Simulation summary

InCu2LaBa2O7 (space group Pmm2) | PBEsol | crystal density: 6.759 g/cc | mean nearest-neighbour distance: 2.136 Å | cell length a: 3.851 Å | length of lattice vector b: 12.53 Å | lattice constant c: 3.908 Å | ⟨d_NN⟩ (In site, 4-fold coordination): 2.121 Å
ordered Si0.5Ge0.5 (space group P-3m1) | PET-OMAD-S (machine-learned potential) (remark: without LO-TO splitting) | maximum zone-center phonon frequency (no LO-TO splitting): 478 1/cm; vs experiment: Si0.5Ge0.5 (diamond-type random alloy, Fd-3m): highest zone-centre phonon 490 cm⁻¹ (film, 300 K, Raman scattering)
Ga4In4Se6TeS (space group Amm2) | PBE | longest S–neighbour distance in the first coordination sphere: 2.333 Å
HgPbSSe (space group P3m1) | HSE06@PBE | calculated E_g^dir: 1.258 eV
vacancy-ordered double perovskite WCs2Cl6 (space group Fm-3m) | r2SCAN | density of states within about 0.2 eV of the Fermi energy: 1.405 states/eV per atom
AlCuAu (space group P3m1), at 9 GPa | r2SCAN | density of states within about 0.2 eV of the Fermi energy: 0.273 states/eV per atom | average Fermi velocity: 9.477 10⁵ m/s
MoTaTe4 (space group P-6m2) | rev-vdW-DF2 | ΔE_f: -0.27 eV/atom
Cr3CdMgO8 (space group P6_3mc) | r2SCAN | magnetic moment: 0.46 Bohr magnetons per atom
ZrHf2S6 (space group P-3m1), +1.5% [1-100] uniaxial strain | PBE+D3(BJ) | calculated E_g^dir: 1.325 eV
ordered AlP0.25As0.75 (space group Cm), under biaxial strain of -1.5% in the (001) plane | PBEsol | cell volume per atom: 21.9 A^3/atom
Ge2N2O (space group Cmc2_1), +1% [010] uniaxial strain | PBEsol | cell length a: 9.353 Å | length of lattice vector b: 5.853 Å | lattice constant c: 5.140 Å | crystal density: 4.467 g/cc | mean nearest-neighbour distance: 1.804 Å | min. N–1NN distance: 1.838 Å; vs experiment: Ge2N2O (Cmc21): a = 9.312, b = 5.755, c = 5.105 Å (time-of-flight neutron diffraction, on the paper's own axes)
O3-CrNaO2 (space group R-3m) | MACE-MPA-0+D3(BJ) (machine-learned potential) (remark: not the ground state) | minimum optical phonon frequency ω_min at the Γ point (imaginary modes negative): 181.8 1/cm
HfSiO4 (space group F-43m) | PBE | bulk modulus: 107 GPa
Sb2TiFeO6 (space group Pmm2) | PBEsol (remark: not the ground state) | ΔE_f: -1.74 eV/atom
B2NSb (space group P-6m2) | rev-vdW-DF2 | ΔE_f: 1.54 eV/atom
CoRh (space group P4/mmm) | PBE | magnetic moment: 0.95 Bohr magnetons per atom
HfWCN (space group P3m1) | PW91 | density of states within about 0.2 eV of the Fermi energy: 0.365 states/eV per atom | average Fermi velocity: 3.624 10⁵ m/s
Cu2InScO4 (space group P-3m1) | PBE | ΔE_f: -1.74 eV/atom
1T-HfS2 (space group P-3m1), under biaxial strain of -1% in the (0001) plane | LDA | strain-induced change in total energy: 2.662 meV/atom | average in-plane stress (tensile positive): -1.857 GPa
SnGeO2 (space group P4/nmm), +1.5% biaxial strain in the (001) plane | rVV10 (remark: doubtful) | minimum optical phonon frequency ω_min at the Γ point (imaginary modes negative): -108.5 1/cm
ZnCd5S5Se (space group P2) | r2SCAN+rVV10 | hole eff. mass (directional harmonic avg.): 0.354 m_e
CdI2-type HfSe2, -0.5% [11-20] uniaxial strain | LDA (remark: without LO-TO splitting) | maximum zone-center phonon frequency (no LO-TO splitting): 220 1/cm
Ti2SrBaO6 (space group Pm), +1.5% [100] uniaxial strain | PBE (remark: doubtful) | hole eff. mass (directional harmonic avg.): 1.262 m_e
L12 AuAg3 (space group Pm-3m) | r2SCAN (remark: doubtful) | average Fermi velocity: 11.05 10⁵ m/s
MnW (space group R-3m) | PBEsol (remark: not the ground state; doubtful) | magnetic moment: 0.55 Bohr magnetons per atom
Mo2W2Se3Te5 (space group P3m1) | rev-vdW-DF2 | cell volume per atom: 23.5 A^3/atom
In7PAs5Sb (space group R3m) | PET-OMAD-S (machine-learned potential) | θ_D^el: 229.5 K
Hf2CaBaO6 (space group P4/mmm) | r2SCAN | electron effective mass: 0.50 m_e
GaCuSe2 (space group P4/mmm) | r2SCAN | density of states within about 0.2 eV of the Fermi energy: 0.372 states/eV per atom | average Fermi velocity: 7.713 10⁵ m/s
B1 AlN | PET-OMAD-S+D3(BJ) (machine-learned potential) | θ_D^el: 1223 K; vs experiment: AlN (wurtzite, P63mc): Debye temperature 680 °C
BaAl2ZrO6 (space group R32) | SCAN | electron effective mass: 1.59 m_e
MoWTa2Si8 (space group Cmm2), under biaxial strain of -3% in the (100) plane | r2SCAN | density of states within about 0.4 eV of the Fermi energy: 0.213 states/eV per atom